We ran rVV10 on substitutional lanthanum on the strontium site (La_Sr) in tetragonal SrC2 (site fraction 1/8) and found that its substitution energy is -0.23 eV.

When W2MoS3Se3 [Cm] is calculated with PBE+D3(BJ), the formation energy per atom is -0.79 eV per atom.

When the lanthanum chromium oxide La2CrO6 [No. 121] is calculated with PBEsol, the cell length a is 4.243 angstrom, the unit cell dimension c is 15.48 angstrom, the ρ is 5.073 g/cm³, the average nearest-neighbour interatomic distance is 1.981 angstrom and the mean Cr–neighbor distance (4 nearest neighbors) is 1.641 angstrom.

We ran PBE on a neutral aluminum antisite on the carbon site (Al_C) in Ti2AlC MAX phase (32-site supercell, all Δμ = 0 relative to the elemental phases) and found that its formation enthalpy is 6.08 eV.

When the scandium indium aluminum nitride Sc2In3AlN6 [No. 10] is calculated with PBE (remark: doubtful: it includes the strain energy of another functional's geometry), the formation energy per atom is -0.54 eV per atom.

We ran SevenNet-l3i5 (machine-learned potential) on IrRuRh3NiAl6 [No. 69] and found that its bulk modulus B is 196 GPa.

When a neutral hafnium antisite on the vanadium site (Hf_V) in vanadium hafnium silicide V2HfSi [No. 225] (32 atoms per supercell) is calculated with PBEsol (remark: doubtful), the mean outward relaxation of the nearest neighbours around the defect is 0.084 angstrom and the maximum host-atom displacement is 0.090 angstrom.

We ran PBE on Li2SO [No. 186] and found that its maximum phonon frequency at Γ (simulation cell) is 644.6 cm-1.

We ran HSE06@PBE on the (001) surface of rock-salt AgCl [Fm-3m] (16.9 Å film) and found that its calculated band gap is 2.51 eV. In the lab, bulk AgCl (Fm-3m) shows a band gap of 3.0 eV.

When a sheet of B4P3N is calculated with PET-MAD-S 1.6 (machine-learned potential), the average in-plane Young's modulus Y2D is 171.0 N/m.

We ran vdW-DF-cx on Se substituting for Bi in half-Heusler YNiBi [F-43m] (1 in 8) (remark: doubtful: it includes the strain energy of another functional's geometry) and found that its substitution energy is -0.08 eV.

When Ge2Sb2Se5 [No. 164] is calculated with LDA, the volume per atom is 23.6 Å3/atom.

When substitutional vanadium on the zirconium site (site 2 of 2) in hafnium zirconium oxide HfZr3O8 [No. 25] (site fraction 1/12) is calculated with r2SCAN (remark: doubtful: it includes the strain energy of another functional's geometry), the substitution energy is 3.83 eV.

When WSeTe [No. 186] is calculated with r2SCAN+D3(BJ), the cell length a is 3.414 angstrom, the unit cell dimension c is 13.57 angstrom, the ρ is 9.466 g/cm³, the average nearest-neighbour interatomic distance is 2.601 angstrom and the average interlayer distance d is 6.784 angstrom.

When the (010) surface plane of Ag-Cu-Al compound Ag2CuAl2 [No. 71] (3.9 Å thick) is calculated with r2SCAN, the E_vac − EF is 4.08 eV.

When rutile-type VF2 is calculated with LDA+U, the maximum site-projected spin moment is 2.638 μB.